- Ag2ZnSnSTe3 (space group Cm), -2% biaxial strain in the (001) plane: PET-MAD-S 1.6+D3(BJ) (machine-learned potential) volume 28.6 Å³ per atom
- ZnV2Se4 (zinc vanadium selenide) (space group C2/m), under biaxial strain of +0.5% in the (001) plane: PET-OMAD-S (machine-learned potential) volume 17.9 Å³ per atom
- thiourea (CH4N2S) (space group Pnma), under 4.5 GPa pressure: rVV10 volume 8.7 Å³ per atom [observed: CH4N2S (Pnma) at ambient pressure: volume = 11.27 Å³/atom (diffraction)]
- V2PtNi3 intermetallic (space group P4/mmm): HSE06 hybrid DFT volume 12.1 Å³ per atom
- AuCu I, uniaxial strain ∥ [110]: -0.8%: TPSS volume 14.5 Å³ per atom [observed: unstrained AuCu (P4/mmm): volume = 14.39 Å³/atom (diffraction)]
- β-gallium(III) selenide: DFT (PBEsol) volume 24.3 Å³ per atom [observed: volume = 24.56 Å³/atom (diffraction)]
- Ru7Pt intermetallic (space group Fmm2): PET-OMat-S (machine-learned potential) volume 14.0 Å³ per atom
- YLu5Ru4Ni2 intermetallic (space group I4/mmm): DFT (PBEsol) volume 17.7 Å³ per atom
- Sr2ZrTaO6 (space group Fm-3m): HSE06 hybrid DFT volume 13.6 Å³ per atom
- In2Al3As4P (space group I-4m2): DFT (PBEsol) volume 24.3 Å³ per atom
- La3Li2Sn2 intermetallic (space group Immm): r2SCAN meta-GGA volume 29.7 Å³ per atom
- NbMoAl6 (space group P4/mmm), -4.5% uniaxial strain along [001]: DFT (PBEsol) volume 14.9 Å³ per atom
- Cd1 Ge1 Te2 (space group P4/mmm): r2SCAN meta-GGA volume 27.4 Å³ per atom
- corundum-type vanadium sesquioxide, under biaxial strain of +0.5% in the (11-20) plane: MACE-MPA-0 (machine-learned potential) volume 10.7 Å³ per atom [observed: unstrained V2O3 (R-3c): volume = 9.91 Å³/atom (diffraction)]
- CaCuO2 (calcium copper oxide) (space group Cmmm), uniaxial strain ∥ [001]: +1.5%: DFT (PBEsol) volume 11.7 Å³ per atom
- C4H3BrN2 (space group P2_1/c): PET-MAD-S 1.6+D3(BJ) (machine-learned potential) volume 12.1 Å³ per atom [observed: volume = 12.61 Å³/atom (193 K, diffraction)]
- TlRhSe2 (thallium rhodium selenide) (space group R-3m): DFT (PBEsol) volume 21.8 Å³ per atom
- Co6Ga2Al (space group C2/m): MACE-MPA-0 (machine-learned potential) volume 11.8 Å³ per atom
- MgLa2CoAg intermetallic (space group P4/mmm): mBEEF volume 26.2 Å³ per atom
- Ba2SnTe5 (barium tin telluride) (space group Cm): DFT (PBEsol) volume 36.8 Å³ per atom [observed: Ba2SnTe5 (P21/c): volume = 36.63 Å³/atom (293 K, diffraction)]
- stannite-type CZTS, uniaxial strain ∥ [110]: +1.5%: DFT-LDA volume 19.3 Å³ per atom [observed: unstrained Cu2ZnSnS4 (I-4): volume = 20.02 Å³/atom (293 K, diffraction)]
- Ba3Ga4Ge2 (space group C2/m): r2SCAN meta-GGA volume 28.1 Å³ per atom
- Sc4P3S (space group Cmmm), +1.6% biaxial strain in the (100) plane: SevenNet-0 (machine-learned potential) volume 19.0 Å³ per atom
- C8 O4 Te2 (space group Pnnm): r2SCAN+D3(BJ) volume 16.2 Å³ per atom
- C12H10CuN12 (space group P-1): rVV10 volume 10.5 Å³ per atom [observed: volume = 10.92 Å³/atom (293 K, diffraction)]
- Mg4Mo3WN8 (space group Imm2), -3% biaxial strain in the (001) plane: MACE-MPA-0 (machine-learned potential) volume 9.7 Å³ per atom
- wurtzite AlAs (space group P63mc), +2% uniaxial strain along [0001]: rSCAN volume 23.2 Å³ per atom [observed: unstrained AlAs (F-43m): volume = 22.67 Å³/atom (diffraction)]
- As2 Ca3 Lu3 P1 S3 (space group Cm): PET-MAD-S 1.6 (machine-learned potential) volume 22.9 Å³ per atom
- C2 Mo1 N4 Ru1 Ta4 (space group Cm): DFT (PBEsol) volume 11.2 Å³ per atom
- LuFeSi (lutetium iron silicide) (space group P4/nmm): HISS volume 16.5 Å³ per atom
- NbW6Mo intermetallic (space group P4/mmm): DFT (PBEsol) volume 15.8 Å³ per atom
- NiCuIr (space group Imma), at 4.5 GPa: PET-OMat-S (machine-learned potential) volume 12.0 Å³ per atom